Calculated properties

With AM05, we obtain for triclinic AgCd2AlSe4 (P1, #1) (P1 atomic arrangement with 58% mixed pairs) (remark: doubtful: the gap is so narrow that the bands may be crossed or inverted) a calculated band gap of 0.12 eV.
With hybrid DFT (HSE06), we obtain for hexagonal CaCdPH (P63mc, #186) (-2% (0001) biaxial strain) a strain normal to the (0001) plane of 1.945 %.
Calculations on monoclinic lead zirconate (PbZrO3) (P21/m, #11) (-1.2% [010] uniaxial strain) with hybrid DFT (HSE06) yield a calculated smallest direct gap of 4.148 eV, an energy relative to the unstrained cell of 1.111 meV/atom and a uniaxial stress, positive in tension of -1.706 GPa.
With BEEF-vdW, we obtain for tetragonal CrPd5Cu2 (I4/mmm, #139) (remark: not the ground state) a volume of 14.8 Å³ per atom.
With MACE-MPA-0 (machine-learned potential), we obtain for Mn3Ir (I4/mmm) (+2.4% biaxial strain in the (001) plane) an energy relative to the unstrained cell of 8.168 meV/atom and a mean in-plane stress, positive in tension of 3.958 GPa.
With DFT (r2SCAN), we obtain for tetragonal PtCu3 (P4/nmm, #129) (+2.4% (001) biaxial strain) a density of states within about 0.2 eV of the Fermi level of 0.438 states/eV per atom and a mean in-plane stress, positive in tension of 1.238 GPa.
With BEEF-vdW, we obtain for rhombohedral InGa3BP5 (R3m, #160) (remark: doubtful: it includes the strain energy of another functional's geometry) a formation energy of -0.17 eV per atom.
With PET-OMAD-S (machine-learned potential), we obtain for monoclinic Mg2LuWO6 (C2/m, #12) a lowest optical phonon at the zone centre (negative if imaginary) of -49.37 cm⁻¹.
Calculations on Mo3Hf2Ta3C8 (P2/m) with DFT (r2SCAN) yield a calculated band gap of 0.00 eV.
With rev-vdW-DF2, we obtain for trigonal WMoSSe2Te (P3m1, #156) (-1% (0001) biaxial strain) an energy relative to the unstrained cell of 3.040 meV/atom and a mean in-plane stress, positive in tension of -2.244 GPa.
With hybrid DFT (HSE06), we obtain for orthorhombic InAl3PAs3 (Pmm2, #25) a calculated band gap of 1.91 eV.
With DFT (r2SCAN), we obtain for CuAu2Sb (Pmmm) a calculated band gap of 0.00 eV.
Calculations on monoclinic In2Ga2BAs5 (Cm, #8) with hybrid DFT (HSE06) yield a lattice constant a of 13.24 Å, a lattice constant b of 3.976 Å, a lattice constant c of 9.837 Å, a density of 5.516 g/cm³, a mean distance to the nearest neighbour of 2.346 Å and a β of the conventional cell of 118.7 °.
With DFT (r2SCAN), we obtain for orthorhombic CdPbAs2 (Amm2, #38) a volume of 30.2 Å³ per atom.
Calculations on Ga5NAs3Bi (R3m) with DFT (r2SCAN) yield a volume of 22.0 Å³ per atom.
With HSEsol, we obtain for tetragonal K2ZrTaN6 (P4/mmm, #123) (P4/mmm atomic arrangement with 33% mixed pairs) a calculated band gap of 0.00 eV.
With DFT (r2SCAN), we obtain for tetragonal CdHg4Te5 (I-4, #82) an elastic constant C44 of 19.99 GPa, a Poisson's ratio (Hill average) of 0.346, a longitudinal speed of sound in a polycrystal of 2.837 km/s, a transverse speed of sound in a polycrystal of 1.376 km/s and an elastic Debye temperature of 140.0 K.
With MACE-MPA-0 (machine-learned potential), we obtain for orthorhombic HfPd3Si5 (Imm2, #44) a lowest optical phonon at the zone centre (negative if imaginary) of 40.81 cm⁻¹.
With DFT (r2SCAN), we obtain for orthorhombic LaHfNO2 (Pmma, #51) a volume of 14.0 Å³ per atom.
In experiments on NbI5 (P-1) at ambient pressure, the volume is 37.95 Å³/atom (diffraction). With r2SCAN+D3(BJ), we obtain for triclinic niobium pentaiodide (NbI5) (P-1, #2) (pressure: 8 GPa) a volume of 30.1 Å³ per atom.
With CHGNet 0.3.0 (machine-learned potential), we obtain for TiHf2VO8 (C222) (-2% biaxial strain in the (100) plane) a volume of 12.7 Å³ per atom.
With HISS, we obtain for orthorhombic Mn2Ni4PtPd (Pmmm, #47) (+2.25% (001) biaxial strain) a calculated band gap of 0.00 eV.
With DFT (PBEsol), we obtain for tetragonal AlW4Mo5 (P4/mmm, #123) a reflectance at 589 nm of 60.21 % and a refractive index at 193 nm of 1.102.
With hybrid DFT (HSE06), we obtain for monoclinic MnIrO4 (P2/m, #10) (+1% (100) biaxial strain) (remark: doubtful) a magnetic moment of 0.33 μB per atom.
Calculations on orthorhombic Ba2Pd3O5 (Cmmm, #65) (pressure: 15 GPa) with DFT (r2SCAN) yield a density of states within about 0.2 eV of the Fermi level of 0.477 states/eV per atom.
Calculations on triclinic CF5NS2 (P-1, #2) (+2% (100) biaxial strain) with HSE06+D3 yield a longest distance from C to its first shell of neighbours of 1.216 Å.
With hybrid DFT (HSE06), we obtain for monoclinic RbZn2Br5 (C2, #5) (constrained to the RbZn2I5 lattice) a calculated band gap of 4.69 eV.
Calculations on tetragonal Co2SSe (I-42d, #122) with AM05 yield a density of states within about 0.2 eV of the Fermi level of 0.953 states/eV per atom.
With DFT (PBEsol), we obtain for tetragonal CaMgSb2 (I4/mmm, #139) an elastic constant C44 of 25.40 GPa, a Poisson's ratio (Hill average) of 0.209, a longitudinal speed of sound in a polycrystal of 4.064 km/s, a transverse speed of sound in a polycrystal of 2.464 km/s and an elastic Debye temperature of 271.3 K.
Calculations on tetragonal MnCoAl2 (P4/mmm, #123) (constrained to the MnCoZn2 lattice) with DFT (r2SCAN) yield a magnetic moment of 0.99 μB per atom.
With hybrid DFT (HSE06), we obtain for tetragonal NpSi3 (P4/mmm, #123) (+2.4% equibiaxial strain in (001), other strain components zero) a calculated band gap of 0.00 eV.
Calculations on FeIr4Ni4 (I4/mmm) (on the lattice of FeCo4Ni4) with DFT (r2SCAN) yield a magnetic moment of 0.47 μB per atom.